With DFT-PBE, we obtain for a 2D sheet of BiSbTe3 a valence band maximum below the vacuum level of 5.20 eV.
With DFT-PBE, we obtain for Li2BiNbO6 (Amm2, #38) (-1.5% uniaxial strain along [010]) an E(ε) − E(0) of 0.792 meV/atom and a σ_uniaxial (tensile > 0) of -0.990 GPa.
Calculations on Cd3SSeTe (P3m1, #156) (+3% biaxial strain in the (0001) plane, other dimensions held) with Stillinger-Weber (force field) yield a frequency of the lowest Γ-point optical mode (negative values denote imaginary frequencies) of 53.31 1/cm.
With PBE+U, we obtain for BaSr2Mn2O5 (Immm, #71) a max. atomic spin moment ms of 4.310 μ_B.
With DFT-PBEsol, we obtain for B4AlNSb4 (R3m) a frequency of the lowest Γ-point optical mode (negative values denote imaginary frequencies) of 42.70 1/cm.
With HSE06@PBE, we obtain for Cd3Be3S5Se (P3m1) a computed Eg of 2.60 eV.
Calculations on Li2MgNb2O7 (I4/mmm) with WC yield a conduction-band effective mass of 0.42 m₀.
With DFT (r2SCAN), we obtain for alpha-GeTe (R3m) (at 6 GPa) an average volume per atom of 24.6 Å³/atom. When GeTe (Fm-3m) at ambient pressure is measured, the volume is 27.27 Å³/atom (diffraction).
Calculations on hexagonal LiO (P63/mmc) (-0.75% biaxial strain in the (0001) plane) with DFT-PBEsol (remark: without LO-TO splitting) yield a highest phonon wavenumber at q = 0 (without LO–TO splitting) of 829 1/cm. Experiment gives unstrained LiO (P63/mmc) a highest zone-centre phonon of 788 cm⁻¹ (powder, Raman).
With MACE-MPA-0 (machine-learned potential), we obtain for CoCuAl2 (P4/mmm, #123) a bulk modulus of 157 GPa.
Calculations on ordered ZnS0.25Se0.5Te0.25 (P3m1, #156) (+2.4% biaxial strain in the (0001) plane) with GLLB-SC yield a computed direct gap Eg,dir of 1.019 eV.
With DFT-PBEsol, we obtain for WC-type NbN (P-6m2) an a-axis length of 2.934 Å, a length of lattice vector c of 2.856 Å, a theoretical density of 8.340 g/cm3, an average nearest-neighbor distance of 2.215 Å, a shortest N nearest-neighbour distance of 2.215 Å and a longest N–neighbour distance in the first coordination sphere of 2.215 Å. When it is measured, a = 2.95 Å (WC type, Nb-rich limit of homogeneity range). When NbN (δ, cubic, Fm-3m) is measured, the density is 8.3 g/cm³.